First-principles data

quaternary Heusler MnRhCoSn was studied in DFT-r2SCAN, where its volume equals 14.4 Å³/atom. The neutral Ti self-interstitial in LaTi2Ir2 (I4/mmm, no. 139) (25-atom host supercell) was studied in DFT-r2SCAN, where its largest shift of a host atom equals 0.464 Å. Au4Ag3 (Immm, no. 71) was studied in DFT-PBEsol, where its bulk modulus equals 151 GPa. Within DFT-HSE06, Ca4Ag3PdZn2 (C2, no. 5) is found to have a density of states within about 0.4 eV of the Fermi level of 0.444 states/eV per atom and an energy of mixing from Ca2Pd2Zn and Ca2Ag2Zn in the Immm structure of 7.639 meV/atom. Within DFT-HSE06, the Hf2TiGa2(100) surface (P4/mbm, no. 127) (slab thickness = 10.4 Å) is found to have a calculated band gap of 0.00 eV. O-site As (next to 1 Mg and 3 Nb) in Mg3Nb6O11 (P-3m1, no. 164) (1 in every 22 substituted) was studied in AM05 (remark: doubtful: it includes the strain energy of another functional's geometry), where its substitution energy equals 5.72 eV. the Mg4GaSn5(110) surface (P4/mmm, no. 123) (slab thickness = 7.1 Å) was studied in DFT-PBEsol, where its density of states within about 0.2 eV of the Fermi level equals 0.484 states/eV per atom. Within DFT-r2SCAN, BaSrLa2Ti4O12 (I4/mmm, no. 139) is found to have a density of 5.976 g/cm³, a mean distance to the nearest neighbour of 2.126 Å, a lattice constant a of 5.591 Å, a lattice constant c of 15.75 Å, a mean distance from Ba to its 12 nearest neighbours of 2.852 Å and a mean distance from Sr to its 12 nearest neighbours of 2.836 Å. Within HSE06+D3(BJ), a neutral Li interstitial defect in V2WMoS8 (P-6m2, no. 187) (36-atom host supercell) is found to have a density of states within about 0.4 eV of the Fermi level of 0.089 states/eV per atom, a spin polarisation near the Fermi level of 35.34 %, a net spin moment of the cell of 5.048 μB and a largest spin moment on one atom of 1.188 μB. A neutral B vacancy (site 2 of 2) in boron nitride (BN) (P-6m2, no. 187) (48-atom host supercell) was studied in DFT-HSE06, where its calculated widest gap near the Fermi level equals 2.685 eV, its calculated gap between filled and empty levels equals 0.000 eV, its net spin moment of the cell equals 3 μB and its largest spin moment on one atom equals 0.623 μB. In the lab, undoped BN (P-6m2) shows an optical gap of 6.04 eV (deep-UV cryogenic micro-photoluminescence of the exciton). Within HISS, the InGa4P4Sb(100) surface (Imm2, no. 44) (slab thickness = 7.9 Å) is found to have a calculated band gap of 2.02 eV. Within DFT-r2SCAN, Ca-site Y in Ca2AgCu3Sn4 (C222, no. 21) (1 in every 6 substituted) (remark: doubtful) is found to have a density of states within about 0.4 eV of the Fermi level of 0.351 states/eV per atom. Within DFT-HSE06, Te-site Se in strontium tellurite (SrTeO3) (P21/c, no. 14) (1 in every 8 substituted) is found to have a substitution energy of 0.16 eV. Within DFT-PBEsol, the FrTl2Cl3(100) surface (I4/mmm, no. 139) (slab thickness = 7.0 Å) is found to have an ionization energy of 5.23 eV. Within MS2, a neutral H interstitial defect in RuNiAl12 (Amm2, no. 38) (28-atom host supercell) is found to have a density of states within about 0.4 eV of the Fermi level of 0.392 states/eV per atom. Within DFT-PBEsol, Ga-site Cu in zinc-blende gallium phosphide (1 in every 27 substituted) (remark: doubtful) is found to have a substitution energy of 1.73 eV.